First-principles data

Task: estimate the GGA-PBEsol result for VNb2TaC4 in P3m1, No. 156 (remark: without LO-TO splitting).
Answer: ω_max(Γ) 720 cm-1

In experiments on BiBaO3 (monoclinic distorted perovskite, C2/m), the highest zone-centre phonon is 570 cm⁻¹ (Raman scattering).
Q: What does r²SCAN give for rhombohedral BiBaO3 (remark: without LO-TO splitting)?
A: The ω_max(Γ) is 518 cm-1.

Task: estimate the MACE-MPA-0 (machine-learned potential) result for NbLiK2O4 in I-4, No. 82 (remark: doubtful: it relaxed to a cell whose proportions differ from the given one's by over 8%; without LO-TO splitting).
Answer: ω_max(Γ) 765 cm-1

Task: estimate the HSE result for Zr2NbC in Cmcm, No. 63 (+3% isotropic strain within the (010) plane) (remark: without LO-TO splitting).
Answer: ω_max(Γ) 478 cm-1

Q: What does HSE give for CaSc2AlO in P4/mmm (remark: without LO-TO splitting)?
A: The ω_max(Γ) is 461 cm-1.

Q: What does optB88-vdW give for AuAgN4Te2 in P-1, No. 2 (ε_[010] = +1.5%, uniaxial) (remark: without LO-TO splitting)?
A: The ω_max(Γ) is 2303 cm-1.

Q: What does r²SCAN give for AlB3N4 in P-4m2, No. 115 (ε_[110] = -1.5%, uniaxial) (remark: without LO-TO splitting)?
A: The ω_max(Γ) is 1192 cm-1.

Task: estimate the GGA-PBEsol result for AuMgNaF6 in P312, No. 149 (remark: doubtful: the cells may be in different spin or electronic states, so their differences needn't come from the stated change; without LO-TO splitting).
Answer: ω_max(Γ) 437 cm-1